First-principles data

When WC-type RuB is calculated with LDA, the volume is 9.8 Å³/atom.
We ran r²SCAN+rVV10 on CaN2Cl2 (space group C2/m) (+0.8% biaxial strain in the (001) plane) and found that its volume is 25.7 Å³/atom.
We ran PET-MAD-S 1.6 (machine-learned potential) on NaLiHfF6 (space group P312) and found that its volume is 12.2 Å³/atom.
When Rb4SeTe (space group R-3m) is calculated with PBEsol, the volume is 45.9 Å³/atom.
When In3Al2PSb4 (space group R3m) (+2% biaxial strain parallel to (0001)) is calculated with r²SCAN, the volume is 31.8 Å³/atom.
We ran AM05 on CaO2 (space group Cmcm) and found that its volume is 14.2 Å³/atom.
We ran PET-OMAD-S (machine-learned potential) on In2O3 (space group C2/m) (uniaxial strain ε = -1.5% along [100]) and found that its volume is 12.3 Å³/atom. As measured, unstrained In2O3 (R-3c) has a volume of 12.61 Å³/atom (diffraction).
When IrGa2 (space group Immm) is calculated with r²SCAN, the volume is 16.9 Å³/atom. In experiments on IrGa2 (Cmcm), the volume is 15.32 Å³/atom (diffraction).
We ran rev-vdW-DF2 on ZrPtGa (space group P63/mmc) (uniaxial strain ε = +1.5% along [11-20]) and found that its volume is 17.4 Å³/atom.
We ran HSE06 on Cd2Si2PSbAs2 (space group C2) and found that its volume is 24.7 Å³/atom.
We ran r²SCAN on ZrVN (space group P3m1) and found that its volume is 13.3 Å³/atom.
When HfZrHg2 (space group P4mm) is calculated with HSE06, the volume is 21.5 Å³/atom.